Simulation summary

1. CuKS (space group Pnma, no. 62), temperature: 300: Boltzmann equation in PET-MAD, on a structure that the potential relaxed and DFT didn't isotropic average of the lattice thermal conductivity κ_l at 300 K from MLP-based BTE calculations 1.14 W m⁻¹ K⁻¹, largest principal value of the lattice thermal conductivity tensor at 300 K (machine learning interatomic potential, phonon BTE) 1.86 W m⁻¹ K⁻¹, min. principal κ_L (300 K, BTE, MLIP) 0.63 W m⁻¹ K⁻¹, max-to-min anisotropy ratio of the phonon thermal conductivity at 300 K from BTE calculations with a machine-learned force field 2.94, isotopically pure mean κ_L at 300 K (MLIP, BTE) 1.14 W m⁻¹ K⁻¹, average fractional linewidth Γ/ω at T = 300 K from the phonon BTE with an ML potential 5.2 %
2. AlCu₂O₄Rh (space group R3̄m, no. 166), temperature: 300: Boltzmann equation in PET-MAD, on a structure that the potential relaxed and DFT didn't isotropic average of the lattice thermal conductivity κ_l at 300 K from MLP-based BTE calculations 38.73 W m⁻¹ K⁻¹, largest principal value of the lattice thermal conductivity tensor at 300 K (machine learning interatomic potential, phonon BTE) 41.20 W m⁻¹ K⁻¹, min. principal κ_L (300 K, BTE, MLIP) 33.78 W m⁻¹ K⁻¹, max-to-min anisotropy ratio of the phonon thermal conductivity at 300 K from BTE calculations with a machine-learned force field 1.22, isotopically pure mean κ_L at 300 K (MLIP, BTE) 39.44 W m⁻¹ K⁻¹, average fractional linewidth Γ/ω at T = 300 K from the phonon BTE with an ML potential 2.2 %
3. BaBrCl (space group Amm2, no. 38), temperature: 300: Boltzmann equation in PET-MAD, on a structure that the potential relaxed and DFT didn't isotropic average of the lattice thermal conductivity κ_l at 300 K from MLP-based BTE calculations 0.53 W m⁻¹ K⁻¹, largest principal value of the lattice thermal conductivity tensor at 300 K (machine learning interatomic potential, phonon BTE) 0.55 W m⁻¹ K⁻¹, min. principal κ_L (300 K, BTE, MLIP) 0.51 W m⁻¹ K⁻¹, max-to-min anisotropy ratio of the phonon thermal conductivity at 300 K from BTE calculations with a machine-learned force field 1.09, isotopically pure mean κ_L at 300 K (MLIP, BTE) 0.53 W m⁻¹ K⁻¹, average fractional linewidth Γ/ω at T = 300 K from the phonon BTE with an ML potential 6.3 %
4. SrI2 (space group Pbcn), temperature: 300: Boltzmann equation in PET-MAD, on a structure that the potential relaxed and DFT didn't isotropic average of the lattice thermal conductivity κ_l at 300 K from MLP-based BTE calculations 0.45 W m⁻¹ K⁻¹, largest principal value of the lattice thermal conductivity tensor at 300 K (machine learning interatomic potential, phonon BTE) 0.46 W m⁻¹ K⁻¹, min. principal κ_L (300 K, BTE, MLIP) 0.42 W m⁻¹ K⁻¹, max-to-min anisotropy ratio of the phonon thermal conductivity at 300 K from BTE calculations with a machine-learned force field 1.09, isotopically pure mean κ_L at 300 K (MLIP, BTE) 0.45 W m⁻¹ K⁻¹, average fractional linewidth Γ/ω at T = 300 K from the phonon BTE with an ML potential 5.6 %
5. half-Heusler CoSbTi, temperature: 300: Boltzmann equation in PET-MAD (on a structure that the potential relaxed and DFT didn't) isotropic average of the lattice thermal conductivity κ_l at 300 K from MLP-based BTE calculations 25.40 W m⁻¹ K⁻¹, largest principal value of the lattice thermal conductivity tensor at 300 K (machine learning interatomic potential, phonon BTE) 25.40 W m⁻¹ K⁻¹, min. principal κ_L (300 K, BTE, MLIP) 25.4 W m⁻¹ K⁻¹, max-to-min anisotropy ratio of the phonon thermal conductivity at 300 K from BTE calculations with a machine-learned force field 1.00, isotopically pure mean κ_L at 300 K (MLIP, BTE) 26.00 W m⁻¹ K⁻¹, average fractional linewidth Γ/ω at T = 300 K from the phonon BTE with an ML potential 0.4 %; vs experimental value: thermal conductivity = 12 W/(m K) (300 K)
6. N₂SrZr (space group R3̄m, no. 166), temperature: 300: Boltzmann equation in PET-MAD, on a structure that the potential relaxed and DFT didn't isotropic average of the lattice thermal conductivity κ_l at 300 K from MLP-based BTE calculations 6.69 W m⁻¹ K⁻¹, largest principal value of the lattice thermal conductivity tensor at 300 K (machine learning interatomic potential, phonon BTE) 6.95 W m⁻¹ K⁻¹, min. principal κ_L (300 K, BTE, MLIP) 6.17 W m⁻¹ K⁻¹, max-to-min anisotropy ratio of the phonon thermal conductivity at 300 K from BTE calculations with a machine-learned force field 1.13, isotopically pure mean κ_L at 300 K (MLIP, BTE) 6.75 W m⁻¹ K⁻¹, average fractional linewidth Γ/ω at T = 300 K from the phonon BTE with an ML potential 4.4 %
7. AuCu₅S₈V₂ (space group P4̄2m, no. 111), temperature: 300: Boltzmann equation in PET-OMat, on a structure that the potential relaxed and DFT didn't isotropic average of the lattice thermal conductivity κ_l at 300 K from MLP-based BTE calculations 2.12 W m⁻¹ K⁻¹, largest principal value of the lattice thermal conductivity tensor at 300 K (machine learning interatomic potential, phonon BTE) 2.67 W m⁻¹ K⁻¹, min. principal κ_L (300 K, BTE, MLIP) 1.03 W m⁻¹ K⁻¹, max-to-min anisotropy ratio of the phonon thermal conductivity at 300 K from BTE calculations with a machine-learned force field 2.61, isotopically pure mean κ_L at 300 K (MLIP, BTE) 2.14 W m⁻¹ K⁻¹, average fractional linewidth Γ/ω at T = 300 K from the phonon BTE with an ML potential 4.2 %
8. Cs2AsP (space group P212121), temperature: 300: Boltzmann equation in PET-MAD, on a structure that the potential relaxed and DFT didn't isotropic average of the lattice thermal conductivity κ_l at 300 K from MLP-based BTE calculations 0.38 W m⁻¹ K⁻¹, largest principal value of the lattice thermal conductivity tensor at 300 K (machine learning interatomic potential, phonon BTE) 0.56 W m⁻¹ K⁻¹, min. principal κ_L (300 K, BTE, MLIP) 0.28 W m⁻¹ K⁻¹, max-to-min anisotropy ratio of the phonon thermal conductivity at 300 K from BTE calculations with a machine-learned force field 2.00, isotopically pure mean κ_L at 300 K (MLIP, BTE) 0.38 W m⁻¹ K⁻¹, average fractional linewidth Γ/ω at T = 300 K from the phonon BTE with an ML potential 4.3 %
9. BaClF (space group P4/nmm, no. 129), temperature: 300: Boltzmann equation in PET-MAD, on a structure that the potential relaxed and DFT didn't isotropic average of the lattice thermal conductivity κ_l at 300 K from MLP-based BTE calculations 2.77 W m⁻¹ K⁻¹, largest principal value of the lattice thermal conductivity tensor at 300 K (machine learning interatomic potential, phonon BTE) 3.19 W m⁻¹ K⁻¹, min. principal κ_L (300 K, BTE, MLIP) 1.93 W m⁻¹ K⁻¹, max-to-min anisotropy ratio of the phonon thermal conductivity at 300 K from BTE calculations with a machine-learned force field 1.65, isotopically pure mean κ_L at 300 K (MLIP, BTE) 2.79 W m⁻¹ K⁻¹, average fractional linewidth Γ/ω at T = 300 K from the phonon BTE with an ML potential 2.7 %
10. AuCs₃Sn₄ (space group Pmmn, no. 59), temperature: 300: Boltzmann equation in PET-MAD, on a structure that the potential relaxed and DFT didn't isotropic average of the lattice thermal conductivity κ_l at 300 K from MLP-based BTE calculations 0.37 W m⁻¹ K⁻¹, largest principal value of the lattice thermal conductivity tensor at 300 K (machine learning interatomic potential, phonon BTE) 0.56 W m⁻¹ K⁻¹, min. principal κ_L (300 K, BTE, MLIP) 0.22 W m⁻¹ K⁻¹, max-to-min anisotropy ratio of the phonon thermal conductivity at 300 K from BTE calculations with a machine-learned force field 2.54, isotopically pure mean κ_L at 300 K (MLIP, BTE) 0.37 W m⁻¹ K⁻¹, average fractional linewidth Γ/ω at T = 300 K from the phonon BTE with an ML potential 6.0 %
11. KSrBiO3 (space group P3), temperature: 300: Boltzmann equation in PET-MAD, on a structure that the potential relaxed and DFT didn't isotropic average of the lattice thermal conductivity κ_l at 300 K from MLP-based BTE calculations 1.20 W m⁻¹ K⁻¹, largest principal value of the lattice thermal conductivity tensor at 300 K (machine learning interatomic potential, phonon BTE) 1.48 W m⁻¹ K⁻¹, min. principal κ_L (300 K, BTE, MLIP) 0.64 W m⁻¹ K⁻¹, max-to-min anisotropy ratio of the phonon thermal conductivity at 300 K from BTE calculations with a machine-learned force field 2.32, isotopically pure mean κ_L at 300 K (MLIP, BTE) 1.20 W m⁻¹ K⁻¹, average fractional linewidth Γ/ω at T = 300 K from the phonon BTE with an ML potential 5.8 %
12. CaHgO₆Sn₂ (space group Pmn2₁, no. 31), temperature: 300: Boltzmann equation in PET-MAD, on a structure that the potential relaxed and DFT didn't isotropic average of the lattice thermal conductivity κ_l at 300 K from MLP-based BTE calculations 2.69 W m⁻¹ K⁻¹, largest principal value of the lattice thermal conductivity tensor at 300 K (machine learning interatomic potential, phonon BTE) 3.33 W m⁻¹ K⁻¹, min. principal κ_L (300 K, BTE, MLIP) 2.17 W m⁻¹ K⁻¹, max-to-min anisotropy ratio of the phonon thermal conductivity at 300 K from BTE calculations with a machine-learned force field 1.53, isotopically pure mean κ_L at 300 K (MLIP, BTE) 2.70 W m⁻¹ K⁻¹, average fractional linewidth Γ/ω at T = 300 K from the phonon BTE with an ML potential 2.8 %